We ran HSE06+D3(BJ) on ZrTiSnS₆ (#156) and found that its calculated lowest direct band-gap energy E_dir is 1.262 eV. When chalcopyrite ZnSnAs2 (I-42d) (+1% biaxial strain in the (001) plane) is calculated with HSE12s, the calculated lowest direct band-gap energy E_dir is 0.729 eV, the elastic strain energy is 1.350 meV per atom and the half-trace of the in-plane stress tensor (compression negative) is 0.930 GPa. Measurements on unstrained ZnSnAs2 (I-42d) find a band gap of 0.65 eV.